First-principles data

Task: estimate the PBE+D3(BJ) result for an ultrathin sheet of β-InSe (layer count 2).
Answer: electron affinity (EA) 4.64 eV
Measurements on InSe (layered, R3m) find an electron affinity of 4.45 eV (few layers).

Task: estimate the PBE result for the (001) surface of rock-salt TaC (space group Fm-3m) (11.1 Å film).
Answer: surface energy γ 1.55 J m⁻²
In experiments on TaC (phase not stated), the mean surface energy is 1.29 J/m² (1373 K).

Q: What does PBE give for orthorhombic perovskite NaTaO3 (space group Pnma, No. 62)?
A: The ΔHf is -2.67 eV per atom.
As measured, it has a formation enthalpy of -1378 kJ/mol, or -2.856 eV/atom (orthorhombic perovskite, powder, 298 K, oxide melt solution calorimetry with thermochemical cycle).

Q: What does PBEsol give for a Se substitutional on Cl (SeCl) (next to 6 K) in trigonal K2NaCl3 (space group P-3m1, No. 164) (8.33% Se doping, in-plane biaxial strain of +1.5%, (0001) orientation (pseudocubic {111}))?
A: The total spin magnetic moment of the cell is 1 μ_B and the largest local magnetic moment (spin contribution) is 0.352 μ_B.

Q: What does LDA give for a (010) film of Sc2Pt3Si2 (about 13 Å thick, with Hf for the outermost Sc)?
A: The vacuum work function is 4.41 eV.

Task: estimate the BLYP result for the (010) surface plane of orthorhombic FeNiB2 (space group Pmn21, No. 31) (film thickness 5.1 Å).
Answer: surface energy γ 1.76 J m⁻²

Task: estimate the SCAN result for a Sb substitutional on S (SbS) in sulvanite-type Cu3TaS4 (1 in every 16 substituted) (remark: doubtful: the moment doesn't fit the electron count, so bands are partly filled on this k-mesh).
Answer: calculated maximum bandgap in the neighbourhood of the Fermi energy 1.618 eV and calculated energy gap between occupied and unoccupied states 0.000 eV
Experiment gives undoped Cu3TaS4 (sulvanite, P-43m) a band gap of 2.75 eV.

Q: What does PBEsol give for Hf substituting for Nb in YNbB4 (space group Pmmm) (1 in 4)?
A: The density of electronic states g(E) within roughly 0.4 eV on either side of the Fermi level is 0.137 states/eV per atom.

Q: What does PET-MAD-S 1.6 (machine-learned potential) give for monoclinic Mg6AlB3S12 (space group Pm, No. 6)?
A: The bulk elastic modulus is 58 GPa.

Task: estimate the vdW-DF-cx result for the (100) surface plane of FeB-type TiSi (space group Pnma, No. 62) (film thickness 6.5 Å) (remark: doubtful).
Answer: vacuum work function 2.75 eV

Task: estimate the PBEsol result for the (0001) surface of CrSn2 (space group P6222) (12.4 Å film).
Answer: surface energy γ 0.60 J m⁻²

Q: What does HSE06@PBE give for the (100) surface plane of tetragonal KMgBi (space group P4/nmm, No. 129) (film thickness 12.2 Å)?
A: The electron affinity (EA) is 2.93 eV.

Task: estimate the PBE result for tetragonal TiCo2Al2 (space group I4mm, No. 107).
Answer: density of electronic states g(E) within roughly 0.4 eV on either side of the Fermi level 0.752 states/eV per atom

Task: estimate the LDA result for an ultrathin sheet of monoclinic WMo2ReS8 (space group Pm, No. 6) (layer count 2).
Answer: vacuum work function 4.37 eV

Q: What does r2SCAN give for the (11-20) surface plane of hexagonal SrAlSi (space group P-6m2, No. 187) (film thickness 6.4 Å)?
A: The calculated energy band gap is 0.00 eV.
Measurements on bulk SrAlSi (phase not stated) find a band gap of 0 eV (a metal, no gap).

Task: estimate the r2SCAN+D3(BJ) result for a neutral Te-on-Bi antisite in a sheet of BiSbTe3 (35-atom cell) (remark: doubtful).
Answer: total spin magnetic moment of the cell 0.500 μ_B and largest local magnetic moment (spin contribution) 0.095 μ_B

Task: estimate the PET-OMat-S (machine-learned potential) result for the (010) surface plane of orthorhombic MgCu2O3 (space group Pmmn, No. 59) (film thickness 19.0 Å).
Answer: surface energy γ 1.28 J m⁻²

Task: estimate the PBE+D3(BJ) result for a neutral Al-site vacancy (VAl) in zinc blende AlAs (space group F-43m, No. 216) (As-rich case, periodic cell with 32 atoms) (remark: doubtful: it includes the strain energy of another functional's geometry).
Answer: defect formation enthalpy ΔHf 3.43 eV

Q: What does LDA give for the (100) surface plane of monoclinic Mo3Ag2 (space group C2/m, No. 12) (film thickness 6.8 Å) (remark: doubtful: it includes the strain energy of another functional's geometry)?
A: The surface energy γ is 3.04 J m⁻².

Q: What does r2SCAN give for a neutral Ge vacancy (site 1 of 2) in 4H-Ge (space group P63/mmc) (32-atom cell, from the pure elements) (remark: doubtful: it includes the strain energy of another functional's geometry)?
A: The defect formation enthalpy ΔHf is 2.85 eV.

Q: What does PET-OMAD-S (machine-learned potential) give for trigonal Hf3Zr2TiC3N3 (space group P31m, No. 157)?
A: The cell volume per atom is 11.7 Å3/atom.

Task: estimate the r2SCAN result for a Br substitutional on S (BrS) (site 3 of 5) in trigonal Cd8S5Se3 (space group P3m1, No. 156) (1 in every 15 substituted).
Answer: substitutional energy 0.80 eV

Task: estimate the PBE0@PBE result for an ultrathin sheet of CdI2-type SnSe2 (number of layers: 1).
Answer: electron affinity (EA) 4.73 eV
Experiment gives SnSe2 (P-3m1) an electron affinity of 5.18 eV (n-type).

Q: What does AM05 give for the (10-10) surface of YRe2 (space group P63/mmc) (9.4 Å film)?
A: The density of electronic states g(E) within roughly 0.2 eV on either side of the Fermi level is 0.632 states/eV per atom.